Computed values

- perovskite SrHfO3 with 1 Y for Hf and 1 F for O in 8 formula units, lowest arrangement found, stress-free, space group P1, pseudocubic axes a ≤ b ≤ c: r2SCAN+rVV10 (remark: not checked against measurements) lattice parameter a 4.096 Å, b 4.098 Å, unit-cell dimension c 4.099 Å, V/Z 68.82 Å³, average M–X–M angle between connected octahedra 155.7 deg, largest deviation of α, β or γ from 90° 0.4 deg
- wz-BeO with a cation-site Mg concentration of 8.33%, stress-free, one quasi-random Be44Mg4O48 cell: LDA (remark: not checked against measurements) lattice parameter a 2.718 Å, cell length c 4.377 Å
- AgLi2Sn (Fm-3m): r²SCAN (remark: the lattice has imaginary phonons at 295 K in one or more functionals) lattice parameter a 6.482 Å [experiment: a = 6.565 Å (diffraction)]
- layered hexagonal (held flat) AlN with Li on 16.7% of the cation sites and V on 16.7% of the cation sites, stress-free, one quasi-random Al32Li8V8N48 cell: r²SCAN (remark: not checked against measurements; an electronic state is unsure) lattice parameter a 3.317 Å, cell length c 4.149 Å